DFT results

r²SCAN with the coupling to phonons run on AuNb₂C (P6₃/mmc) finished: r2SCAN Sommerfeld coefficient = 6.89 mJ/(mol K²)
r2SCAN run on Mo₂CuLi₃O₈ (R-3m) finished: average volume per atom = 11 Å3/atom
evGW0 from r²SCAN run on BiNaS₂ (I4₁/amd) finished: Eg^dir (evGW₀) = 1.46 eV; vs lab value: BiNaS2 (alloy, Fm-3m): band gap 1.4 eV (nanostructure, optical absorption)
r²SCAN+rVV10 run on Gd(OH)S·H₂O (Cm) finished: density = 4.37 g cm⁻³, decomposition energy (negative if stable) = 28 meV/atom, cohesive energy of the solid = 4.59 eV/atom